Formula & Space group & System & experimental value & Functional & Remark & Result \\
\hline
tetragonal SnNiBaTe4 & #82 & (001) plane strained biaxially by +1.5% & - & PBE & - & density of states within about 0.2 eV of the Fermi level 0.411 states/eV per atom; energy relative to the unstrained cell 1.511 meV/atom; mean in-plane stress, positive in tension 0.551 GPa \\
trigonal CrRe2 & #164 & (10-10) plane strained biaxially by -2.4% & - & PBEsol & - & density of states within about 0.2 eV of the Fermi level 1.108 states/eV per atom; energy relative to the unstrained cell 29.83 meV/atom; mean in-plane stress, positive in tension -14.99 GPa \\
HfPtSe2Te2 & P2/m & at 1.5 GPa & - & r2SCAN & doubtful & density of states within about 0.2 eV of the Fermi level 0.183 states/eV per atom \\
orthorhombic MoW & #67 & (001) plane strained biaxially by +1.6% & - & PBE & - & density of states within about 0.2 eV of the Fermi level 0.550 states/eV per atom \\
hexagonal ReMoTe4 & #187 & - & - & r2SCAN+rVV10 & - & density of states within about 0.2 eV of the Fermi level 0.320 states/eV per atom; spin polarisation near the Fermi level 77.65 %; largest spin moment on one atom 1.013 μB \\
cubic VMg4N4 & #215 & (110) plane strained biaxially by +2.4% & - & PBEsol & - & density of states within about 0.2 eV of the Fermi level 0.340 states/eV per atom; spin polarisation near the Fermi level 99.61 %; largest spin moment on one atom 0.998 μB; energy relative to the unstrained cell 10.75 meV/atom; mean in-plane stress, positive in tension 5.868 GPa \\
vacancy-ordered double perovskite Cs2WCl6 & Fm-3m & - & - & r2SCAN & - & density of states within about 0.2 eV of the Fermi level 1.405 states/eV per atom \\
AgCu3Ni2Sn2 & Pmm2 & +1.5% uniaxial strain along [100], other dimensions held & - & vdW-DF-C09 & - & density of states within about 0.2 eV of the Fermi level 0.466 states/eV per atom \\
TiTaGe2Si2 & F222 & +4.5% shear strain between [010] and [001] & - & PBE+SOC & - & density of states within about 0.2 eV of the Fermi level 0.291 states/eV per atom \\
tetragonal CoRuSi2 & #123 & pressure: 3 GPa & - & LDA & - & density of states within about 0.2 eV of the Fermi level 0.455 states/eV per atom \\
tetragonal VTiHfN3 & #107 & (001) plane strained biaxially by +1.2% & - & rev-vdW-DF2 & - & density of states within about 0.2 eV of the Fermi level 0.548 states/eV per atom \\
CrFeBi2 & P-3m1 & - & - & optB88-vdW & - & density of states within about 0.2 eV of the Fermi level 1.286 states/eV per atom; mean Fermi velocity 2.638 10⁵ m/s; spin polarisation near the Fermi level -43.17 %; largest spin moment on one atom 2.872 μB \\
tetragonal Zr2MgP3Cl & #123 & - & - & PBEsol & - & density of states within about 0.2 eV of the Fermi level 0.317 states/eV per atom; shear modulus (Hill average) 50.62 GPa; Young's modulus (Hill average) 129.0 GPa; elastic constant C11 163.6 GPa; elastic constant C12 96.46 GPa; elastic constant C13 29.27 GPa \\
Nb & Im-3m & - & - & RPBE & - & density of states within about 0.2 eV of the Fermi level 1.571 states/eV per atom; mean Fermi velocity 5.419 10⁵ m/s \\
cubic SnAg3 & #221 & - & - & WC & - & density of states within about 0.2 eV of the Fermi level 0.295 states/eV per atom; mean Fermi velocity 11.71 10⁵ m/s \\
trigonal ReVS2Se2 & #156 & - & - & PBE+D3(BJ) & - & density of states within about 0.2 eV of the Fermi level 0.901 states/eV per atom; spin polarisation near the Fermi level -9.42 %; largest spin moment on one atom 0.211 μB \\
orthorhombic Ga2NiLa & #65 & +1.2% uniaxial strain parallel to [010] & - & PBEsol & - & density of states within about 0.2 eV of the Fermi level 0.711 states/eV per atom \\
tetragonal MgReSbBi & #139 & - & - & PW91 & doubtful & density of states within about 0.2 eV of the Fermi level 0.801 states/eV per atom \\
C15 Mn2Zr & #227 & - & - & AM05 & - & density of states within about 0.2 eV of the Fermi level 1.137 states/eV per atom; spin polarisation near the Fermi level 41.24 %; largest spin moment on one atom 0.858 μB \\
rhombohedral CuFe & #166 & - & Fe0.5Cu0.5 (alloy, Fm-3m): ordered moment = 2.35 μB (for Fe, low-temperature saturation magnetization) & LAK & - & density of states within about 0.2 eV of the Fermi level 0.572 states/eV per atom; mean Fermi velocity 4.970 10⁵ m/s; spin polarisation near the Fermi level -55.79 %; largest spin moment on one atom 2.900 μB \\
rhombohedral PbSnAu2Li4 & #160 & - & - & PBE & - & density of states within about 0.2 eV of the Fermi level 0.257 states/eV per atom \\
orthorhombic InBPSb & #25 & - & - & LDA & - & density of states within about 0.2 eV of the Fermi level 0.431 states/eV per atom; mean Fermi velocity 6.906 10⁵ m/s \\
NaNiSe2 & C2/c & +2% biaxial strain in the (001) plane & - & r2SCAN & - & density of states within about 0.2 eV of the Fermi level 0.680 states/eV per atom \\
tetragonal PbAg2PAs & #99 & - & - & WC & doubtful & density of states within about 0.2 eV of the Fermi level 0.434 states/eV per atom \\
monoclinic Pt3PdSiGe3 & #6 & (010) plane strained biaxially by -1.6% & - & PBE & - & density of states within about 0.2 eV of the Fermi level 0.264 states/eV per atom; energy relative to the unstrained cell 5.043 meV/atom; mean in-plane stress, positive in tension -3.041 GPa \\
tetragonal Ga2ZnTi & #123 & +1.5% [001] uniaxial strain, lateral dimensions fixed & - & LDA & - & density of states within about 0.2 eV of the Fermi level 0.315 states/eV per atom; mean Fermi velocity 6.216 10⁵ m/s \\
orthorhombic Zr2Hf2CN3 & #44 & (010) plane strained biaxially by -1% & - & PBE & - & density of states within about 0.2 eV of the Fermi level 0.258 states/eV per atom \\
cubic RuSi & #221 & lattice parameters set to CoSi values & - & PW91 & - & density of states within about 0.2 eV of the Fermi level 0.100 states/eV per atom \\
rhombohedral Sn5C4Ge & #160 & - & - & rev-vdW-DF2 & - & density of states within about 0.2 eV of the Fermi level 0.318 states/eV per atom \\
tetragonal In4NP2Sb & #115 & strained +4.5% in shear between [001] and [100] & - & r2SCAN & doubtful & density of states within about 0.2 eV of the Fermi level 0.032 states/eV per atom \\
Ni2Zn2PAs & P4mm & - & - & PBE & - & density of states within about 0.2 eV of the Fermi level 0.453 states/eV per atom \\
tetragonal RuNbPb2O6 & #123 & (001) plane strained biaxially by -1.5% & - & PBE & - & density of states within about 0.2 eV of the Fermi level 0.261 states/eV per atom; spin polarisation near the Fermi level -47.04 %; largest spin moment on one atom 0.834 μB; energy relative to the unstrained cell 7.471 meV/atom; mean in-plane stress, positive in tension -5.890 GPa \\